According to PW91, the orthorhombic Ti₃Sn(001) surface (slab thickness = 4.7 Å) has a calculated energy band gap of 0.00 eV. At the rVV10 level, 3R-molybdenum diselenide shows a lattice constant a of 3.360 Å and a lattice constant c of 19.60 Å. In the lab, MoSe2 (R3m) shows a = 3.292, c = 19.392 Å (3-layer polytype, powder).